First-principles data

PBE run on scheelite-type hafnium germanate finished: volume = 10.6 Å³/atom; vs observed: volume 10.34 Å³/atom (diffraction)
PBE run on zinc monoarsenide (Pbca, no. 61) finished: volume = 20.1 Å³/atom; vs observed: volume 19.46 Å³/atom (100 K, diffraction)
vdW-DF2 run on SmRh2 (Fd-3m, no. 227) finished: volume = 19.9 Å³/atom; vs observed: volume 17.61 Å³/atom (diffraction)
vdW-DF2 run on monoclinic HfO2 (P21/c) finished: volume = 12.3 Å³/atom; vs observed: volume 11.53 Å³/atom (diffraction)
PBEsol run on mixed-valence perovskite CsAuCl3 finished: volume = 29.1 Å³/atom; vs observed: volume 30.49 Å³/atom (diffraction)
vdW-DF2 run on lanthanum orthophosphate (P21/c, no. 14) finished: volume = 13.7 Å³/atom; vs observed: volume 12.66 Å³/atom (diffraction)
AM05 run on tetragonal CsO2 (I4/mmm) finished: volume = 23.6 Å³/atom; vs observed: volume 24.55 Å³/atom (diffraction)
revTPSS run on osmium digermanide (C2/m, no. 12) finished: volume = 15.4 Å³/atom